Relaxed structures from a DFT study of Au on In's site in InN (P63mc)

They can include metastable forms and reference structures, such as a clean host or a free molecule. Learned potentials proposed many of the starting structures, and made any amorphous part.

A periodic cell (AuIn35N36), relaxed in HSE06 with forces of up to 0.17 eV/Å left:
72
Lattice="10.6423 0 0 5.3212 9.2165 0 0 0 11.4437" pbc="T T T"
In 8.798 5.15 0.01
In 7.085 8.115 0.009
N 7.098 2.053 2.145
N 14.197 8.193 2.145
N 3.561 2.041 2.152
N 10.678 2.07 2.17
N 5.303 5.108 2.154
N 8.843 5.13 2.173
N 12.419 5.136 2.155
N 7.091 8.165 2.172
N 10.643 8.192 2.15
In 1.793 1.004 2.814
In 5.332 1.021 2.842
In 8.882 1.032 2.789
In 3.531 4.086 2.85
In 10.635 4.123 2.816
In 12.42 7.179 2.843
In 7.079 4.095 2.852
In 5.312 7.154 2.851
In 8.874 7.171 2.86
N 1.782 1.018 4.992
N 5.328 1.025 5.013
N 8.883 1.033 4.974
N 3.538 4.091 5.02
N 7.088 4.1 5.017
N 10.641 4.108 4.994
N 5.32 7.16 5.016
N 8.876 7.173 5.023
N 12.421 7.175 5.014
In 3.548 2.042 5.704
In 7.107 2.049 5.689
In 10.656 2.058 5.675
In 5.311 5.116 5.71
In 8.866 5.122 5.698
In 12.41 5.126 5.706
In 7.093 8.19 5.695
In 10.648 8.197 5.711
In 14.196 8.204 5.689
N 10.655 2.054 7.845
N 3.535 2.027 7.88
N 7.096 2.043 7.861
N 5.295 5.103 7.876
N 8.847 5.115 7.866
N 12.393 5.118 7.882
N 7.081 8.171 7.861
N 10.636 8.188 7.88
N 14.187 8.193 7.86
In 8.887 1.033 8.53
In 1.761 0.993 8.569
In 5.325 1.02 8.564
In 3.519 4.079 8.564
In 7.076 4.09 8.559
In 10.611 4.096 8.575
In 5.308 7.153 8.558
In 8.859 7.162 8.565
In 12.415 7.172 8.565
N 1.833 0.879 10.748
N 5.348 1.032 10.737
N 8.855 1.016 10.691
N 3.506 4.072 10.735
N 7.059 4.105 10.729
N 5.31 7.132 10.728
N 8.877 7.173 10.73
N 12.435 7.187 10.737
N 10.551 4.219 10.757
Au 10.949 2.223 11.235
In 3.547 2.024 11.432
In 7.122 2.077 11.426
In 5.278 5.095 11.426
In 12.396 5.135 11.434
In 10.646 8.194 11.421
In 14.226 8.201 11.425

A periodic cell (AuIn35N36, charge +1, net moment 1 μB), relaxed in HSE06 with forces of up to 0.20 eV/Å left:
72
Lattice="10.6423 0 0 5.3212 9.2165 0 0 0 11.4437" pbc="T T T"
In 3.573 2.079 0
N 5.32 5.122 2.147
N 8.862 5.123 2.145
N 12.425 5.122 2.146
N 7.099 8.181 2.147
N 10.646 8.192 2.148
N 14.191 8.188 2.143
N 10.652 2.042 2.194
N 3.558 2.051 2.152
N 7.091 2.054 2.15
In 1.809 1.001 2.83
In 5.325 1.019 2.849
In 8.842 1.008 2.83
In 7.091 4.101 2.85
In 10.642 4.13 2.822
In 5.322 7.167 2.847
In 8.875 7.168 2.844
In 12.416 7.17 2.842
In 3.553 4.098 2.851
N 1.785 1.025 4.997
N 5.329 1.027 5.014
N 8.873 1.027 4.997
N 3.555 4.1 5.015
N 7.1 4.102 5.013
N 10.649 4.101 4.991
N 5.328 7.174 5.011
N 8.877 7.172 5.01
N 12.424 7.172 5.009
In 3.557 2.054 5.697
In 7.1 2.056 5.696
In 10.651 2.05 5.666
In 5.327 5.127 5.702
In 8.873 5.126 5.694
In 12.424 5.125 5.694
In 7.103 8.193 5.696
In 10.65 8.196 5.701
In 14.196 8.194 5.696
N 10.645 2.044 7.841
N 3.546 2.046 7.873
N 7.096 2.049 7.872
N 5.319 5.121 7.871
N 8.868 5.118 7.867
N 12.414 5.117 7.87
N 7.096 8.191 7.87
N 10.644 8.191 7.872
N 14.19 8.194 7.871
In 1.769 1.024 8.528
In 8.877 1.03 8.518
In 10.639 4.085 8.52
In 5.322 1.022 8.552
In 3.548 4.096 8.553
In 7.092 4.099 8.552
In 5.322 7.168 8.552
In 8.872 7.167 8.555
In 12.415 7.167 8.552
N 1.803 1.012 10.73
N 5.331 1.03 10.731
N 8.86 1.044 10.724
N 3.556 4.101 10.726
N 7.091 4.11 10.725
N 10.635 4.13 10.711
N 5.327 7.179 10.725
N 8.88 7.172 10.727
N 12.423 7.169 10.729
Au 10.655 2.012 11.332
In 7.082 2.091 11.442
In 5.323 5.134 11.425
In 8.845 5.133 11.431
In 12.448 5.121 11.436
In 7.1 8.168 11.435
In 10.647 8.195 11.427
In 14.208 8.181 11.431

A periodic cell (AuIn35N36, charge +2), relaxed in DD-RSH-CAM with forces of up to 0.26 eV/Å left:
72
Lattice="10.6423 0 0 5.3212 9.2165 0 0 0 11.4437" pbc="T T T"
N 11.137 1.817 1.143
N 3.579 2.029 2.089
N 7.106 2.052 2.109
N 5.338 5.107 2.127
N 8.863 5.109 2.109
N 12.462 5.09 2.124
N 7.125 8.177 2.075
N 10.68 8.167 2.125
N 14.24 8.167 2.124
N 10.746 1.985 2.179
In 5.348 1.006 2.8
In 3.588 4.068 2.836
In 7.098 4.09 2.834
In 5.367 7.142 2.828
In 12.459 7.144 2.807
In 8.892 7.155 2.798
In 2.178 0.787 3.031
In 8.569 0.834 2.962
In 10.652 4.463 2.96
N 5.342 1.01 4.967
N 8.885 1.008 5.025
N 3.585 4.072 4.993
N 7.118 4.087 4.986
N 10.667 4.102 5.024
N 5.365 7.154 4.986
N 8.895 7.167 4.965
N 12.448 7.157 4.965
N 1.825 0.997 5.069
In 10.673 2.039 5.68
In 3.61 2.056 5.748
In 7.087 2.061 5.707
In 5.349 5.109 5.696
In 8.856 5.13 5.706
In 12.486 5.123 5.7
In 7.122 8.139 5.747
In 14.23 8.138 5.697
In 10.675 8.178 5.68
N 7.088 2.038 7.846
N 10.672 2.028 7.835
N 8.865 5.123 7.845
N 12.468 5.112 7.837
N 14.22 8.141 7.835
N 10.671 8.168 7.844
N 3.555 2.023 7.895
N 5.339 5.102 7.861
N 7.113 8.184 7.891
In 8.854 0.973 8.461
In 7.11 4.08 8.549
In 10.671 4.13 8.466
In 1.783 1.008 8.591
In 5.337 0.989 8.552
In 3.573 4.078 8.556
In 5.343 7.143 8.559
In 12.441 7.149 8.551
In 8.9 7.162 8.555
N 8.704 0.876 10.613
N 10.676 4.343 10.615
N 5.304 0.992 10.717
N 3.567 4.027 10.731
N 7.091 4.091 10.72
N 12.463 7.146 10.719
N 5.388 7.179 10.734
N 8.881 7.202 10.719
Au 10.014 2.423 10.84
In 3.502 1.957 11.337
In 7.145 8.294 11.324
In 7.062 2.034 11.365
In 5.335 5.109 11.401
In 12.468 5.109 11.381
In 8.849 5.165 11.369
In 10.685 8.163 11.385
In 14.232 8.155 11.383

A periodic cell (AuIn35N36, charge +1, net moment 3 μB), relaxed in DD-RSH-CAM with forces of up to 0.19 eV/Å left:
72
Lattice="10.6423 0 0 5.3212 9.2165 0 0 0 11.4437" pbc="T T T"
N 8.86 5.121 2.148
N 7.094 8.18 2.149
N 10.639 2.041 2.167
N 3.554 2.051 2.153
N 7.083 2.052 2.151
N 5.32 5.118 2.151
N 12.423 5.12 2.15
N 10.642 8.19 2.152
N 14.189 8.179 2.151
In 1.804 1.002 2.826
In 5.319 1.017 2.85
In 8.832 1.002 2.829
In 10.64 4.128 2.829
In 8.87 7.167 2.847
In 12.411 7.166 2.848
In 3.55 4.097 2.853
In 7.089 4.098 2.852
In 5.321 7.162 2.852
N 1.777 1.026 4.992
N 5.324 1.026 5.016
N 8.87 1.025 4.994
N 3.552 4.099 5.018
N 7.099 4.099 5.017
N 10.646 4.098 4.994
N 5.326 7.171 5.017
N 8.873 7.171 5.014
N 12.42 7.17 5.014
In 10.645 2.049 5.673
In 3.551 2.052 5.697
In 7.097 2.053 5.698
In 5.325 5.123 5.703
In 8.872 5.124 5.697
In 12.421 5.123 5.696
In 7.099 8.194 5.697
In 10.646 8.195 5.703
In 14.193 8.193 5.696
N 10.636 2.041 7.841
N 3.541 2.044 7.872
N 7.092 2.044 7.874
N 5.318 5.117 7.872
N 8.867 5.116 7.874
N 12.41 5.114 7.872
N 7.092 8.192 7.873
N 10.64 8.19 7.874
N 14.186 8.189 7.872
In 1.759 1.028 8.524
In 8.872 1.024 8.523
In 10.639 4.078 8.521
In 5.316 1.02 8.552
In 3.546 4.095 8.554
In 7.09 4.095 8.554
In 5.318 7.164 8.553
In 8.868 7.166 8.555
In 12.41 7.165 8.552
N 1.803 1.02 10.721
N 5.322 1.028 10.731
N 8.838 1.009 10.721
N 3.56 4.105 10.725
N 7.095 4.103 10.726
N 10.65 4.125 10.714
N 5.326 7.167 10.726
N 8.875 7.173 10.729
N 12.418 7.169 10.73
Au 10.638 2.047 11.414
In 3.569 2.084 11.442
In 7.077 2.082 11.44
In 5.328 5.126 11.428
In 8.844 5.13 11.435
In 12.453 5.123 11.439
In 7.089 8.166 11.435
In 10.644 8.195 11.43
In 14.206 8.163 11.439

A periodic cell (AuIn35N36, net moment 2 μB), relaxed in DD-RSH-CAM with forces of up to 0.13 eV/Å left:
72
Lattice="10.6423 0 0 5.3212 9.2165 0 0 0 11.4437" pbc="T T T"
In 7.077 2.091 0.008
In 8.818 5.14 0.018
In 7.088 8.13 0.017
In 14.22 8.152 0.008
N 3.564 2.043 2.161
N 7.086 2.054 2.165
N 5.311 5.111 2.164
N 8.842 5.131 2.181
N 12.427 5.138 2.162
N 7.09 8.165 2.181
N 10.642 8.19 2.156
N 14.195 8.182 2.166
N 10.647 2.057 2.404
In 1.821 0.99 2.835
In 8.827 1.001 2.845
In 10.639 4.16 2.837
In 5.322 1.015 2.856
In 3.538 4.089 2.854
In 7.082 4.099 2.868
In 5.318 7.152 2.868
In 8.874 7.171 2.866
In 12.412 7.173 2.858
N 1.79 1.015 5.01
N 5.326 1.022 5.022
N 8.868 1.023 5.016
N 3.547 4.093 5.022
N 7.092 4.099 5.028
N 10.645 4.116 5.011
N 5.324 7.16 5.028
N 8.878 7.173 5.028
N 12.419 7.173 5.023
In 3.553 2.048 5.715
In 7.095 2.053 5.706
In 10.657 2.058 5.672
In 5.317 5.115 5.722
In 8.867 5.125 5.709
In 12.421 5.125 5.715
In 7.098 8.187 5.708
In 10.648 8.194 5.724
In 14.195 8.189 5.705
N 10.657 2.053 7.839
N 3.548 2.035 7.882
N 7.092 2.047 7.87
N 5.307 5.106 7.886
N 8.85 5.118 7.87
N 12.41 5.119 7.881
N 7.088 8.167 7.869
N 10.639 8.185 7.891
N 14.192 8.183 7.867
In 8.891 1.031 8.5
In 1.776 0.994 8.562
In 5.326 1.018 8.575
In 3.532 4.083 8.575
In 7.087 4.092 8.568
In 10.624 4.107 8.568
In 5.316 7.155 8.567
In 8.863 7.159 8.583
In 12.418 7.168 8.575
N 8.661 0.901 10.64
N 1.898 0.868 10.729
N 5.346 1.024 10.744
N 3.543 4.088 10.744
N 7.074 4.106 10.739
N 10.583 4.29 10.732
N 5.32 7.138 10.739
N 8.87 7.167 10.747
N 12.432 7.188 10.743
Au 11.209 2.376 11.091
In 3.569 2.033 11.435
In 5.302 5.104 11.436
In 12.423 5.147 11.438
In 10.642 8.189 11.425

A periodic cell (AuIn35N36, charge -2), relaxed in DD-RSH-CAM with forces of up to 0.19 eV/Å left:
72
Lattice="10.6423 0 0 5.3212 9.2165 0 0 0 11.4437" pbc="T T T"
Au 10.694 2.591 0.383
N 10.646 8.185 2.146
N 14.187 8.158 2.147
N 3.558 2.034 2.157
N 7.091 2.034 2.153
N 5.324 5.104 2.155
N 8.867 5.116 2.162
N 12.426 5.12 2.163
N 7.104 8.157 2.15
N 10.65 1.952 2.435
In 5.325 1.015 2.834
In 8.844 0.979 2.843
In 3.547 4.079 2.83
In 7.1 4.078 2.829
In 10.647 4.067 2.828
In 5.324 7.159 2.832
In 8.876 7.153 2.829
In 12.415 7.156 2.831
In 1.81 0.975 2.854
N 1.813 0.999 5.033
N 5.33 1.017 5.011
N 8.85 1 5.025
N 3.563 4.087 5.004
N 7.098 4.086 5.002
N 10.653 4.103 5.02
N 5.33 7.161 5.008
N 8.88 7.169 5.004
N 12.42 7.17 5.006
In 10.652 2.026 5.644
In 3.56 2.041 5.72
In 7.102 2.04 5.715
In 5.331 5.116 5.704
In 8.873 5.119 5.684
In 12.432 5.121 5.686
In 7.107 8.182 5.722
In 10.65 8.189 5.712
In 14.196 8.183 5.718
N 10.642 2.026 7.811
N 8.851 5.122 7.839
N 12.435 5.122 7.842
N 3.552 2.046 7.876
N 7.09 2.045 7.871
N 5.323 5.113 7.872
N 7.093 8.18 7.876
N 10.642 8.185 7.88
N 14.192 8.179 7.873
In 10.642 4.072 8.491
In 1.752 1.028 8.614
In 5.321 1.022 8.591
In 8.886 1.027 8.61
In 3.545 4.089 8.57
In 7.099 4.088 8.568
In 5.321 7.164 8.576
In 8.864 7.157 8.587
In 12.421 7.158 8.586
N 10.649 4.303 10.571
N 1.829 1.002 10.722
N 8.814 0.996 10.712
N 3.565 4.099 10.738
N 7.092 4.096 10.735
N 5.327 7.159 10.741
N 8.865 7.166 10.746
N 12.434 7.17 10.747
N 5.323 1.031 10.751
In 3.52 2.034 11.413
In 7.133 2.031 11.409
In 5.33 5.121 11.423
In 8.879 5.108 11.418
In 12.423 5.115 11.418
In 7.09 8.236 11.41
In 10.648 8.19 11.405
In 14.209 8.239 11.408

A periodic cell (AuIn35N36, charge -1, net moment 1 μB), relaxed in DD-RSH-CAM with forces of up to 0.22 eV/Å left:
72
Lattice="10.6423 0 0 5.3212 9.2165 0 0 0 11.4437" pbc="T T T"
In 8.822 5.139 0.013
In 7.086 8.141 0.014
N 3.549 2.034 2.154
N 7.089 2.044 2.159
N 5.303 5.108 2.16
N 8.847 5.123 2.179
N 12.407 5.127 2.155
N 7.088 8.168 2.179
N 10.637 8.188 2.152
N 14.185 8.188 2.158
N 10.645 2.045 2.291
In 1.748 1.024 2.829
In 5.319 1.018 2.841
In 8.894 1.037 2.831
In 3.525 4.082 2.838
In 10.632 4.07 2.828
In 12.41 7.168 2.841
In 7.081 4.09 2.851
In 5.309 7.158 2.852
In 8.868 7.166 2.856
N 1.8 1.007 5.021
N 5.324 1.021 5.014
N 8.85 1.013 5.025
N 3.543 4.093 5.012
N 7.085 4.097 5.019
N 10.641 4.126 5.021
N 5.317 7.159 5.02
N 8.874 7.171 5.021
N 12.415 7.171 5.014
In 10.65 2.052 5.627
In 3.55 2.043 5.704
In 7.094 2.047 5.701
In 5.312 5.115 5.709
In 8.864 5.123 5.698
In 12.413 5.125 5.703
In 7.095 8.188 5.699
In 10.644 8.193 5.713
In 14.187 8.192 5.702
N 10.652 2.054 7.797
N 3.55 2.039 7.874
N 7.088 2.048 7.871
N 5.301 5.107 7.88
N 8.838 5.122 7.86
N 12.412 5.124 7.873
N 7.083 8.165 7.862
N 10.636 8.187 7.887
N 14.187 8.185 7.871
In 1.762 1.005 8.54
In 8.896 1.039 8.505
In 10.621 4.097 8.539
In 5.322 1.022 8.577
In 3.526 4.082 8.57
In 7.082 4.093 8.566
In 5.312 7.157 8.566
In 8.856 7.16 8.582
In 12.416 7.168 8.578
N 1.894 0.863 10.684
N 5.351 1.034 10.747
N 8.8 0.985 10.656
N 3.524 4.082 10.741
N 7.068 4.105 10.739
N 10.568 4.293 10.678
N 5.315 7.14 10.738
N 8.872 7.171 10.746
N 12.439 7.192 10.747
Au 11.024 2.275 11.073
In 3.541 2.023 11.429
In 7.12 2.076 11.441
In 5.29 5.102 11.433
In 12.393 5.13 11.43
In 10.644 8.194 11.422
In 14.226 8.201 11.44

A periodic cell (AuIn35N36), relaxed in DD-RSH-CAM with forces of up to 0.15 eV/Å left:
72
Lattice="10.6423 0 0 5.3212 9.2165 0 0 0 11.4437" pbc="T T T"
In 3.55 2.018 0.005
In 12.389 5.139 0.005
In 8.779 5.152 0.019
In 7.079 8.101 0.021
N 7.122 2.052 2.132
N 10.732 2.096 2.111
N 14.208 8.212 2.132
N 3.576 2.04 2.162
N 5.303 5.108 2.153
N 8.85 5.13 2.178
N 12.424 5.146 2.163
N 7.097 8.167 2.179
N 10.646 8.193 2.151
In 1.795 1.015 2.826
In 5.353 1.024 2.838
In 8.933 1.06 2.768
In 7.081 4.093 2.846
In 10.646 4.115 2.824
In 5.313 7.157 2.846
In 12.433 7.194 2.838
In 3.532 4.086 2.856
In 8.88 7.172 2.868
N 1.787 1.016 5.005
N 5.332 1.026 5.01
N 8.894 1.038 4.966
N 3.534 4.089 5.028
N 7.086 4.101 5.012
N 10.643 4.11 5.004
N 5.321 7.159 5.012
N 8.878 7.173 5.03
N 12.424 7.175 5.011
In 3.552 2.038 5.712
In 7.112 2.049 5.679
In 10.663 2.059 5.681
In 5.309 5.115 5.708
In 8.863 5.12 5.697
In 12.409 5.129 5.712
In 7.093 8.187 5.697
In 10.652 8.198 5.709
In 14.199 8.208 5.679
N 3.522 2.019 7.892
N 7.083 2.043 7.85
N 10.643 2.046 7.856
N 5.282 5.097 7.877
N 8.836 5.113 7.867
N 12.377 5.112 7.893
N 7.074 8.165 7.866
N 10.631 8.185 7.879
N 14.179 8.184 7.851
In 8.864 1.022 8.53
In 1.746 0.983 8.573
In 5.318 1.018 8.563
In 3.508 4.073 8.567
In 7.066 4.088 8.557
In 10.593 4.09 8.574
In 5.3 7.148 8.557
In 8.855 7.159 8.563
In 12.409 7.168 8.563
N 5.342 1.029 10.738
N 8.924 1.059 10.67
N 3.487 4.063 10.741
N 7.049 4.102 10.728
N 5.304 7.13 10.728
N 8.873 7.17 10.732
N 12.431 7.186 10.736
N 1.799 0.877 10.778
N 10.525 4.191 10.777
Au 10.937 2.219 11.218
In 7.149 2.06 11.405
In 5.264 5.09 11.427
In 10.643 8.193 11.424
In 14.226 8.236 11.405

A periodic cell (AuIn35N36), relaxed in DD-RSH-CAM with forces of up to 0.17 eV/Å left:
72
Lattice="10.6423 0 0 5.3212 9.2165 0 0 0 11.4437" pbc="T T T"
In 8.81 5.138 0.009
In 7.082 8.132 0.008
N 10.636 8.188 2.147
N 3.561 2.041 2.151
N 7.085 2.053 2.155
N 5.306 5.11 2.152
N 8.841 5.126 2.173
N 12.419 5.134 2.153
N 7.086 8.165 2.172
N 14.191 8.182 2.155
N 10.655 2.055 2.393
In 1.821 0.989 2.834
In 5.319 1.013 2.845
In 8.832 1.003 2.828
In 3.533 4.087 2.843
In 10.636 4.155 2.835
In 12.407 7.171 2.846
In 7.077 4.098 2.858
In 5.314 7.151 2.857
In 8.868 7.168 2.857
N 1.788 1.014 5.007
N 5.322 1.021 5.011
N 8.866 1.024 5.002
N 3.541 4.093 5.012
N 7.087 4.101 5.018
N 10.64 4.116 5.008
N 5.32 7.16 5.017
N 8.874 7.172 5.019
N 12.414 7.172 5.012
In 3.551 2.048 5.707
In 7.091 2.053 5.691
In 10.655 2.057 5.662
In 5.311 5.116 5.71
In 8.862 5.125 5.703
In 12.417 5.125 5.708
In 7.094 8.186 5.702
In 10.643 8.194 5.714
In 14.191 8.189 5.691
N 10.65 2.051 7.835
N 3.542 2.037 7.873
N 7.085 2.049 7.853
N 5.303 5.108 7.875
N 8.845 5.12 7.864
N 12.405 5.119 7.874
N 7.084 8.168 7.862
N 10.634 8.186 7.883
N 14.187 8.181 7.853
In 8.879 1.029 8.483
In 1.771 0.996 8.554
In 5.321 1.02 8.565
In 3.529 4.084 8.563
In 7.08 4.091 8.556
In 10.618 4.105 8.559
In 5.311 7.157 8.556
In 8.858 7.161 8.578
In 12.414 7.169 8.565
N 8.642 0.893 10.617
N 1.906 0.868 10.715
N 5.341 1.023 10.734
N 3.535 4.087 10.734
N 7.068 4.103 10.729
N 10.576 4.289 10.719
N 5.314 7.141 10.729
N 8.865 7.165 10.741
N 12.425 7.183 10.733
Au 11.186 2.361 11.105
In 3.565 2.035 11.426
In 7.071 2.087 11.441
In 5.296 5.106 11.424
In 12.415 5.142 11.428
In 10.637 8.189 11.415
In 14.21 8.151 11.44

A periodic cell (AuIn35N36, charge +1, net moment 1 μB), relaxed in DD-RSH-CAM with forces of up to 0.18 eV/Å left:
72
Lattice="10.6423 0 0 5.3212 9.2165 0 0 0 11.4437" pbc="T T T"
In 3.569 2.081 0
In 12.479 5.143 0.003
Au 10.614 1.76 0.074
N 5.321 5.121 2.145
N 10.646 8.193 2.145
N 14.193 8.191 2.144
N 10.662 2.048 2.182
N 3.559 2.052 2.154
N 7.099 2.053 2.15
N 8.858 5.126 2.15
N 12.434 5.126 2.153
N 7.1 8.18 2.15
In 1.818 0.995 2.841
In 5.328 1.019 2.845
In 7.089 4.101 2.85
In 10.643 4.137 2.81
In 5.323 7.166 2.845
In 8.876 7.172 2.848
In 12.416 7.176 2.843
In 8.843 1.006 2.851
In 3.558 4.098 2.856
N 1.788 1.026 5.002
N 5.329 1.028 5.011
N 8.874 1.029 5.012
N 3.559 4.1 5.016
N 7.098 4.102 5.011
N 10.65 4.102 4.981
N 5.329 7.174 5.01
N 8.878 7.177 5.011
N 12.424 7.177 5.007
In 3.559 2.054 5.699
In 7.095 2.059 5.696
In 10.657 2.055 5.665
In 5.328 5.129 5.704
In 8.872 5.127 5.682
In 12.427 5.127 5.681
In 7.102 8.193 5.699
In 10.651 8.198 5.702
In 14.198 8.191 5.696
N 10.647 2.047 7.841
N 3.546 2.047 7.873
N 7.093 2.05 7.871
N 5.319 5.122 7.871
N 8.863 5.12 7.852
N 12.418 5.121 7.853
N 7.093 8.195 7.871
N 10.643 8.193 7.872
N 14.189 8.194 7.87
In 1.768 1.028 8.532
In 8.875 1.032 8.5
In 3.546 4.098 8.547
In 7.093 4.101 8.55
In 10.641 4.089 8.487
In 8.87 7.166 8.55
In 12.413 7.166 8.55
In 5.321 1.023 8.555
In 5.321 7.169 8.554
N 10.643 4.341 10.645
N 1.837 0.984 10.722
N 5.329 1.032 10.733
N 8.831 1.012 10.701
N 3.562 4.102 10.722
N 7.088 4.107 10.723
N 5.323 7.173 10.726
N 8.877 7.18 10.721
N 12.421 7.175 10.725
In 7.08 2.088 11.439
In 5.324 5.131 11.42
In 8.816 5.153 11.44
In 7.099 8.158 11.434
In 10.646 8.195 11.422
In 14.195 8.166 11.428

A periodic cell (AuIn35N36, net moment 2 μB), relaxed in DD-RSH-CAM with forces of up to 0.26 eV/Å left:
72
Lattice="10.6423 0 0 5.3212 9.2165 0 0 0 11.4437" pbc="T T T"
In 7.064 2.092 0
In 8.806 5.14 0.01
In 7.081 8.128 0.009
N 3.564 2.042 2.15
N 10.638 8.188 2.146
N 7.087 2.054 2.158
N 5.306 5.11 2.151
N 8.84 5.128 2.175
N 12.422 5.136 2.152
N 7.088 8.162 2.173
N 14.193 8.183 2.157
N 10.662 2.059 2.368
In 1.824 0.989 2.829
In 5.321 1.013 2.845
In 8.839 1.007 2.822
In 3.534 4.087 2.841
In 10.637 4.156 2.83
In 12.408 7.173 2.845
In 7.077 4.1 2.858
In 5.316 7.15 2.857
In 8.871 7.169 2.858
N 1.788 1.015 5.003
N 5.323 1.022 5.011
N 8.872 1.027 5
N 3.542 4.093 5.011
N 7.088 4.102 5.019
N 10.641 4.115 5.005
N 5.321 7.161 5.017
N 8.875 7.173 5.022
N 12.416 7.173 5.012
In 3.55 2.048 5.706
In 7.093 2.053 5.688
In 10.658 2.059 5.666
In 5.311 5.116 5.709
In 8.864 5.125 5.703
In 12.416 5.125 5.707
In 7.095 8.187 5.701
In 10.645 8.195 5.713
In 14.192 8.19 5.688
N 10.653 2.053 7.84
N 3.54 2.035 7.873
N 7.085 2.048 7.852
N 5.301 5.107 7.875
N 8.845 5.118 7.865
N 12.402 5.118 7.875
N 7.083 8.169 7.862
N 10.634 8.186 7.882
N 14.186 8.181 7.852
In 8.881 1.03 8.476
In 1.77 0.995 8.562
In 5.321 1.02 8.564
In 3.527 4.083 8.561
In 7.08 4.091 8.555
In 10.617 4.104 8.566
In 5.311 7.156 8.554
In 8.857 7.161 8.576
In 12.413 7.168 8.564
N 8.629 0.885 10.614
N 1.905 0.865 10.722
N 5.342 1.023 10.733
N 3.528 4.083 10.732
N 7.063 4.105 10.728
N 10.572 4.291 10.727
N 5.313 7.137 10.728
N 8.864 7.165 10.74
N 12.425 7.184 10.733
Au 11.186 2.362 11.139
In 3.562 2.032 11.424
In 5.289 5.102 11.422
In 12.411 5.14 11.427
In 14.21 8.142 11.443
In 10.636 8.189 11.414
